First-principles data

| Compound | Space group | System | lab value | Theory | Remark | Result |
|---|---|---|---|---|---|---|
| SiOCH, modeled as methylated amorphous SiO2 with 2.8 Si-CH3 and 1.4 OH per nm² | - | reaction CoCp(CO)2 → Co(C5H5)(CO)* + CO (CoCp(CO)2 = dicarbonyl(cyclopentadienyl)cobalt), lateral cell area 1.45 nm², under 10 Pa of gas | - | transition-state theory on HSE06-D3(BJ)//r2SCAN+rVV10 | r2SCAN+rVV10 missed its lab check on sticking probabilities; one patch of a glass that a learned potential made; the slab may have a lower form; with estimated vibrations | log10(r_net / s⁻¹) per site at 150 °C, competing reactions neglected -14.2; log10(r_net / s⁻¹) per site at 250 °C, competing reactions neglected -11.5; log10(r_net / s⁻¹) per site at 350 °C, competing reactions neglected -9.7; log10(r_net / s⁻¹) per site at 450 °C, competing reactions neglected -8.4 |
| the reaction CH3CNHCH* → CH3CNCH* + H* on Ir(111) | - | - | - | rev-vdW-DF2 | not checked against measurements | reaction energy for separately adsorbed reactants and products 0.63 eV |
| amorphous InGaZnO4 (cooled at 270 K/ps) | - | O atom (bonded to 2 In and 2 Ga; 3.30 Å from the defect) at an O vacancy (charge +2; the missing O was bonded to 2 In and 1 Zn; nearest metals Zn at 2.0 Å, In at 2.0 Å, In at 2.6 Å, Ga at 3.1 Å and Ga at 3.2 Å) | - | r2SCAN meta-GGA | not checked against measurements; a learned potential made the glass; without the cell's charged background, about 0.2 eV higher per unit of positive charge; with the core hole its sign may differ | O 1s BE shift (initial state only) vs. mean O BE of the defect-free film 0.40 eV; initial-state ΔBE(O 1s) vs. the same atom without the defect -0.05 eV |
| T-phase (P42/nmc) HfO2 (001) film with 12 layers of metal ions and vacuum on both sides | - | clean slab, indexed to a 3.6 × 3.6 × 5.2 Å bulk cell | - | one-shot HSE06 on r2SCAN+rVV10 orbitals and geometries | not checked against measurements; the k-mesh can miss a band edge | E_vac − E_CBM(bulk) averaged over both faces 2.75 eV |
| the aqueous cleavage of the Si-Si bond of SiH-Si at a corner of a ten-atom cage cut from silicon and capped with H, as on a (111) face (a cluster model of silicon) by HF | - | 3 further explicit waters, etchant at 1 mol/L, associative path | - | LC-ωPBE-D3(BJ)/SMD//B3LYP-D4 | this method missed its lab check | Gibbs free energy barrier at 25 °C (largest rise from the reactants or any preceding minimum) 144.5 kJ mol⁻¹; log10 of the pseudo-first-order Eyring rate constant per bond in s⁻¹ at 25 °C and 1 mol/L etchant -12.5 |
| gas-phase dissociative electron attachment e⁻ + Hf(SiMe3)(OMe)3 → Hf(OMe)3⁻ + SiMe3 | - | - | - | PBE0-D3(BJ)//ωB97X-D3(BJ) | not checked against measurements | 0 K thermochemical threshold energy 2.43 eV |
| TiI3 on the Si/Ti-terminated C54 TiSi2(131) surface (a < b < c setting) | - | - | - | optB88-vdW//rev-vdW-DF2 | the same calculation in rev-vdW-DF2 missed its lab check on binding energies | adsorption free energy in the harmonic approximation at 200 °C and 10 Pa -3.08 eV; adsorption free energy in the harmonic approximation at 300 °C and 10 Pa -2.79 eV; adsorption free energy in the harmonic approximation at 400 °C and 10 Pa -2.50 eV |
| Mo(110) (one adatom) | - | reaction Mo(HCOO)3* → Mo(HCOO)3(g) at the added Mo atom (originally bonded to 4 Mo), 1.75 nm² supercell | - | rev-vdW-DF2//r2SCAN+rVV10 | not checked against measurements; a state may be metastable | energy change on desorption of the etch product 6.30 eV |
| cubic rhodium aluminide | Pm-3m | exchange of a host Al atom with a neighboring Al vacancy, jump distance 2.98 Å, fractional displacement (1, 0, 0) | - | RPBE | not checked against measurements | migration barrier 1.91 eV |
| cuprostibite (dicopper antimonide) | - | - | - | r2SCAN meta-GGA | not checked against measurements | resistivity–mean free path product for transport along a, constant-λ approximation 10.7 ×10⁻¹⁶ Ω m²; ρλ along the c axis at constant λ 14.3 ×10⁻¹⁶ Ω m²; ρλ averaged over directions at constant λ 11.7 ×10⁻¹⁶ Ω m² |
| YCuSi | P63/mmc | - | a = 4.147, c = 7.448 Å (diffraction) | r2SCAN meta-GGA | - | unit-cell parameter a 4.094 Å; lattice parameter c 7.696 Å |
| the gas-phase dissociation IrCp(CO)(PH3)⁻ → Ir(CO)(PH3)⁻ + Cp | - | - | - | ωB97M-V//ωB97X-D3(BJ) | not checked against measurements; the ion is at best metastable; a dipole-bound anion wouldn't show in this basis | dissociation energy D_0 2.75 eV |
| gas-phase ion-pair dissociation e⁻ + CHFBrI → CFBrI⁺ + H⁻ + e⁻ | - | - | - | r2SCAN-D4//ωB97X-D3(BJ) | not checked against measurements | 0 K thermochemical threshold energy 10.97 eV |
| SiO2 on Si0.75Ge0.25(001) pseudomorphic to Si | - | Ge atom (bonded to 4 Si at 2.37 to 2.40 Å; 2.2 Å into the Si0.75Ge0.25 from the interface) in a stack | - | PBEsol ΔSCF on HSE06 geometries | atoms' shifts narrowly missed their lab check; one small model of the interface; the alloy is an ordered stand-in | EB − ⟨EB⟩ for Ge 2p (average taken inside the Si0.75Ge0.25) -0.07 eV; initial-state component of the germanium 2p chemical shift from the mean peak position inside the Si0.75Ge0.25 -0.15 eV; final-state term of ΔEB(Ge 2p) relative to the mean line in the Si0.75Ge0.25 interior 0.08 eV |
| S on Sn's site in free-standing monolayer 1T-SnS2 | - | - | - | rev-vdW-DF2 | one charge is never the lowest in HSE06 (negative U); such values missed their lab check | (+/2+) level relative to the valence band maximum 0.02 eV; (+/2+) level's depth below the conduction band minimum 1.46 eV; ε(+2/+1) vs. vacuum -6.92 eV; (0/+) level relative to the valence band maximum -0.23 eV; (0/+) level's depth below the conduction band minimum 1.72 eV; ε(+1/0) vs. vacuum -7.18 eV |
| the reaction CH3CHO* → CH3CO* + H* on Ru(0001) | - | - | - | harmonic transition-state theory on RPBE//rev-vdW-DF2 | - | log10 of the forward rate constant in s⁻¹ at 200 °C 13.0; log10 of the forward rate constant in s⁻¹ at 300 °C 13.1; log10 of the forward rate constant in s⁻¹ at 400 °C 13.1; log₁₀(k_−1/s⁻¹), reverse step, per site with θ = 1 for each reacting adsorbate, T = 300 °C 5.1; log10 of the probability of reaction per surface impingement from the gas at 300 °C -3.5 |
| the aqueous equilibrium [Sc(H2O)7]³⁺ + NH3 ⇌ [Sc(NH3)(H2O)7]³⁺ | - | - | - | LC-ωPBE-D3(BJ)/SMD//B3LYP-D4 with no outer waters | the same calculation in ωB97M-V/SMD missed its lab check; the method's mean absolute error on like measurements is 8.8 log units | log stability constant (log₁₀ K) at 25 °C 1.5 |
| amorphous multicomponent oxide with In, Ga and Zn cations in a mole ratio of 3:1:1 | - | O atom (neighbours Ga at 1.89 Å (which has 5 O), In at 2.03 Å (4 O), In at 2.17 Å (5 O); 2.61 Å from the defect) at an O vacancy (charge +2; the missing O was bonded to 4 In; nearest metals In at 2.4 Å, Ga at 2.4 Å, In at 2.6 Å, In at 2.7 Å and In at 2.7 Å), 1 eV broadening, energies calibrated against the measured ZnO peak | - | r2SCAN with a full core hole | such values missed their lab check; a learned potential made the glass; the structure isn't a minimum in HSE06 | oxygen K-edge photoabsorption onset (defined by σ reaching 0.25 Mb) 531.51 eV; O K-edge XAS centroid (528–548 eV) 538.24 eV; position of the 1st of 4 absorption peaks at the O K edge 533.9 eV; energy of the 2nd of 4 peaks in the O K-edge XANES 538.2 eV; hν at O K-edge XAS peak 3 of 4 541.7 eV; E_peak (O K-edge XAS, peak 4 of 4) 547.2 eV |
| amorphous multicomponent oxide with In, Ga and Zn cations in a mole ratio of 10:1:1 | - | In atom (bonded to 5 O at 2.05 to 2.37 Å), defect-free, melt-quenched sample 3 | - | LAK on r2SCAN geometries | such values missed their lab check, which had only other elements; a learned potential made the glass | quadrupole coupling constant C_Q of ¹¹⁵In -132 MHz |
| amorphous indium zinc oxide with an atomic In:Zn ratio of 1:5 | - | Zn atom (bonded to 4 O; 3.91 Å from the defect) at an O vacancy (charge +2; the missing O was bonded to 4 Zn; nearest metals Zn at 2.1 Å, Zn at 2.5 Å, Zn at 2.6 Å, Zn at 2.7 Å and Zn at 3.7 Å) | - | r2SCAN meta-GGA | not checked against measurements; a learned potential made the glass; includes a lasting rearrangement of the glass; without the cell's charged background, about 0.2 eV higher per unit of positive charge; with the core hole its sign may differ | Zn 1s BE shift (initial state only) vs. mean Zn BE of the defect-free film -0.17 eV; initial-state ΔBE(Zn 1s) vs. the same atom without the defect 0.43 eV |
| the gas-phase ion-pair formation e⁻ + EtPO3H2 → CH3CH2P(O)OH⁺ + OH⁻ + e⁻ | - | parent molecule: ethylphosphonic acid | - | B2GP-PLYP-D3(BJ)//ωB97X-D3(BJ) | not checked against measurements | 0 K thermochemical threshold energy 10.63 eV |
| binding of the NCS⁻ anion to [Cu(H2O)6]²⁺ yielding [Cu(NCS)(H2O)5]⁺ + H2O in water | - | ligand, in any protonation state: thiocyanate | - | r2SCAN-D4/SMD//B3LYP-D4 with no outer waters | the same calculation in ωB97M-V/SMD missed its lab check; the method's mean absolute error on like measurements is 8.8 log units | log stability constant (log₁₀ K) at 25 °C 9.1 |
| tetragonal hafnium orthosilicate | I41/amd | hydrogen–fluorine defect pair (H_i–F_O), charge 0, C1 symmetry, atom: the defect's F, with 1 H, 1 Si, 2 Hf and 4 O as neighbours | - | r2SCAN meta-GGA | - | maximum eigenvalue of the atom's 3×3 on-site Hessian block (all other atoms frozen) 10.9 eV/Å²; middle eigenvalue of the on-site force-constant matrix with all other atoms held fixed 9.98 eV/Å²; self-force constant along the softest principal axis with the rest of the lattice frozen 7.20 eV/Å² |
| 4-cation-layer free-standing (001) slab of α-PbO2-structured TiO2 (Pbcn) | - | clean slab, indexed to a 4.5 × 5.5 × 4.9 Å bulk cell | - | r2SCAN on r2SCAN+rVV10 geometries | not checked against measurements; these methods wrongly put other TiO2 phases below rutile | total energy referenced to the bulk rutile structure (space group P42/mnm) 476.8 meV per cation; ΔE_bulk of the parent crystal vs. rutile (P42/mnm) -19.5 meV per cation |